Experiment gives GaAlO3 (alloy, R-3c) a band gap of 6.45 eV (film, XPS energy-loss onset).
Task: estimate the HSE06@PBE result for a (0001)-oriented surface of GaAlO3 (#148) (film thickness 8.9 Å).
Answer: calculated smallest direct gap 5.237 eV

Q: What does LDA give for a (10-10)-oriented surface of TiCoSi (#189) (film thickness 20.6 Å)?
A: The work function is 4.02 eV.

Q: What does SevenNet-0 (machine-learned potential) give for Cd3In (#221)?
A: The volume is 24.4 Å³/atom.

Q: What does optB88-vdW give for a neutral vacant lanthanum site (VLa) in LaCuGa3 (#107) (25-atom supercell, referenced to the pure elements) (remark: doubtful: it includes the strain energy of another functional's geometry)?
A: The formation energy is 3.89 eV.